In the lab, Mn3Ge (Pm-3m) shows an ordered moment of 0.87 μB (powder, for Mn, saturation magnetisation per Mn). We ran r2SCAN+SOC on L12 Mn3Ge and found that its density of states within about 0.2 eV of the Fermi level is 0.615 states/eV per atom, its largest spin moment on one atom is 3.192 μB and its largest orbital moment on one atom, in size is 0.003 μB.

When Mo2Si2C in P63/mmc, No. 194 is calculated with rev-vdW-DF2, the density of states within about 0.2 eV of the Fermi level is 0.464 states/eV per atom.

We ran HISS on ZrPt2S2Te4 in P3m1, No. 156 (+2.25% biaxial strain in (0001), no Poisson relaxation) and found that its density of states within about 0.2 eV of the Fermi level is 0.249 states/eV per atom.

When HfTiZrPd in P4mm, No. 99 is calculated with HISS+SOC, the density of states within about 0.2 eV of the Fermi level is 0.712 states/eV per atom and the mean Fermi velocity is 3.406 10⁵ m/s.

When Mg3Rh2Ni in Cmmm is calculated with AM05, the density of states within about 0.2 eV of the Fermi level is 0.488 states/eV per atom.

We ran r2SCAN+rVV10 on TaNb2Rh3 in P4/mmm, No. 123 and found that its density of states within about 0.2 eV of the Fermi level is 0.765 states/eV per atom.

We ran BLYP on CaLaIr in I4mm, No. 107 (constrained to the CaLaNi lattice) (remark: doubtful) and found that its density of states within about 0.2 eV of the Fermi level is 0.627 states/eV per atom and its mean Fermi velocity is 2.150 10⁵ m/s.

When L12 TiPd3 (biaxially strained by +2% in the (001) plane) is calculated with HSE, the density of states within about 0.2 eV of the Fermi level is 0.300 states/eV per atom, the mean Fermi velocity is 3.169 10⁵ m/s, the energy relative to the unstrained cell is 9.350 meV/atom and the mean in-plane stress, positive in tension is 4.921 GPa.